DFT results

## Ti3Ir (space group Fm-3m), (110) surface, 11.0 Å film
DFT-HSE06 results
remark: doubtful: it includes the strain energy of another functional's geometry
surface energy: 2.11 J/m2

## GaCu4Y (space group Cmmm), Zn-on-Ga substitution, substitution level 1/6
BLYP results
density of states within about 0.4 eV of the Fermi energy: 0.482 states/eV per atom

## pyrochlore In2Si2O7, H-on-O substitution (4-fold site), substitution level 1/28
DFT-r2SCAN results
energy of substitution: 5.91 eV

## Mo2WNb (space group Fm-3m)
DFT-PBEsol results
density of states within about 0.4 eV of the Fermi energy: 0.494 states/eV per atom

## hcp Ag (space group P63/mmc), Nb substituting for Ag, 1 in 36
DFT-r2SCAN results
remark: doubtful
density of states within about 0.4 eV of the Fermi energy: 0.366 states/eV per atom

## ordered ZnS0.2Se0.6Te0.2 (space group R3m)
GAM results
directional harmonic mean hole mass ⟨1/m_h*⟩⁻¹: 0.314 m_e

## CoVSi (space group P-62m)
DFT-PBEsol results
density of states within about 0.4 eV of the Fermi energy: 1.089 states/eV per atom
spin polarization near E_F: 0.44 %
maximum local spin moment: 0.053 μ_B

## Co7Ti (space group Fm-3m), neutral Co monovacancy (next to 12 Co), 32-atom simulation cell, Ti-rich chemical potentials
r2SCAN+rVV10 results
remark: doubtful
defect formation enthalpy ΔH_f: 2.10 eV

## Cd3S2O (space group Cc)
DFT-PBEsol results
volume: 21.2 Å³ per atom

## Ga2Ag3, slab cut parallel to the (0001) plane, film thickness ~11 Å
TM results
calculated band-gap energy: 0.00 eV

## Ba2YPd3Sb4 (space group C222), Sn substituting for Sb (site 2 of 3), 1 in 12
N12 results
density of states within about 0.4 eV of the Fermi energy: 0.415 states/eV per atom

## NbAlCN (space group P3m1), neutral Nb monovacancy (next to 4 C), 36 atoms per supercell
DFT-r2SCAN results
density of states within about 0.4 eV of the Fermi energy: 0.317 states/eV per atom

## Ta2Si (space group I4/mcm), Pd substituting for Ta, 1 in 16
r2SCAN+D3(BJ)+SOC results
energy of substitution: 0.99 eV

## SnCr4Se8 (space group R-3m), neutral Se monovacancy (site 2 of 2), 26-atom supercell, referenced to the pure elements
AM05 results
remark: doubtful: it includes the strain energy of another functional's geometry
defect formation enthalpy ΔH_f: 1.56 eV

## ordered LaAgSi0.5Sn0.5 (space group P3m1)
DFT-PBEsol results
C33: 79.24 GPa
C44: 49.76 GPa
Poisson's ratio from the Hill-averaged bulk and shear moduli: 0.277
longitudinal sound speed in the polycrystalline material: 4.163 km s⁻¹
transverse wave speed c_T in a polycrystalline solid: 2.312 km s⁻¹
Debye temperature from elastic constants: 265.5 K

## PbYbLi, slab cut parallel to the (11-20) plane, film thickness ~10 Å
BEEF-vdW results
remark: doubtful
density of states within about 0.2 eV of the Fermi energy: 0.513 states/eV per atom

## Fe3Ir, (100) film, about 8 Å thick ({0001} on the underlying hexagonal axes), with Co for the outermost Fe
DFT-HSE06 results
remark: doubtful
work function Φ: 4.75 eV

## Ru6TiScB (space group F-43m)
LAK results
remark: doubtful: it includes the strain energy of another functional's geometry
formation energy per atom: -0.30 eV/atom

## CoMoSi (space group F-43m), (110)-oriented surface, 7.8 Å thick
DFT-PBEsol results
net magnetization: 0.00 μB per atom

## TaKN2 (space group I-42d), (110)-oriented surface, 6.1 Å thick
DFT-r2SCAN results
calculated min. direct gap: 1.059 eV
measured: bulk TaKN2 (Pbca): band gap 2.5 eV (powder, diffuse reflectance)

## ordered In0.5Ga0.5Te, Pb-on-In substitution in a sheet, substitution level 1/9
HISS results
remark: doubtful
ionization potential (IP): 4.83 eV

## AuLa2LiO2Te2 (space group P-4m2)
r2SCAN+D3(BJ) results
calculated width of the largest electronic gap close to E_F: 1.597 eV
calculated electronic gap between occupied and empty levels: 1.597 eV

## Zn6IrCa2 (space group P-3m1)
DFT-PBEsol results
volume: 17.3 Å³ per atom

## Ag2GeS3 (space group Cmc21), Br substituting for S (next to 1 Ge), 1 in 24
DFT-HSE06 results
remark: doubtful: a missing or small moment may come from starting with too little spin, or none
calculated width of the largest electronic gap close to E_F: 1.042 eV
calculated electronic gap between occupied and empty levels: 0.000 eV
measured: undoped Ag2GeS3 (Cmc21): band gap 2.04 eV (powder, UV-vis diffuse reflectance)

## Ag2PdY3 (space group P4/mmm), (110)-oriented surface, 7.5 Å thick
DFT-r2SCAN results
density of states within about 0.2 eV of the Fermi energy: 0.812 states/eV per atom

## Fe5Ni6Si (space group C2/m)
DFT-PBEsol results
lattice parameter along the a axis: 12.10 Å
unit-cell edge length b: 4.926 Å
c lattice constant: 4.300 Å

## Sc4SbTe3 (space group Cmmm), Sn-on-Sb substitution, substitution level 1/4
DFT-r2SCAN results
energy of substitution: 0.66 eV

## BaPt4As6 (space group C2/c)
optB86b-vdW results
calculated electronic gap between occupied and empty levels: 0.179 eV

## ordered Cd0.8Zn0.2Se0.2Te0.8 (space group Cm), (010)-oriented surface, 4.5 Å thick
DFT-HSE06 results
ionization potential (IP): 5.96 eV

## CaB12Sn (space group Fm-3m), neutral Ca monovacancy, 56-atom supercell, referenced to the pure elements
LAK results
remark: doubtful: it includes the strain energy of another functional's geometry
defect formation enthalpy ΔH_f: 4.93 eV

## BiCuTlCl6 (space group C2)
PET-OMat-S (machine-learned potential) results
Voigt–Reuss–Hill shear modulus: 4.93 GPa
VRH-averaged elastic modulus E: 12.97 GPa
Poisson's ratio from the Hill-averaged bulk and shear moduli: 0.315
longitudinal sound speed in the polycrystalline material: 2.138 km s⁻¹
transverse wave speed c_T in a polycrystalline solid: 1.112 km s⁻¹
Debye temperature from elastic constants: 116.8 K

## AlIn2As3 (space group P21), neutral As monovacancy (next to 1 Al and 3 In), 48-atom supercell, referenced to the pure elements
DFT-PBEsol results
defect formation enthalpy ΔH_f: 2.68 eV